compound  symmetry  case  experiment  functional  result
Bi1 Br1 Se1  P2₁/m  sheared by +3.38% between the [010] and [100] axes  Bi1 Br1 Se1 (Pnma): smallest direct gap = 1.54 eV (film, room-temperature photoluminescence peak)  B3LYP  calculated smallest direct gap 2.673 eV
CsCl-type CoSi  -  (001) biaxial strain, ε = -0.75%  -  WC  magnetic moment 0.25 μB/atom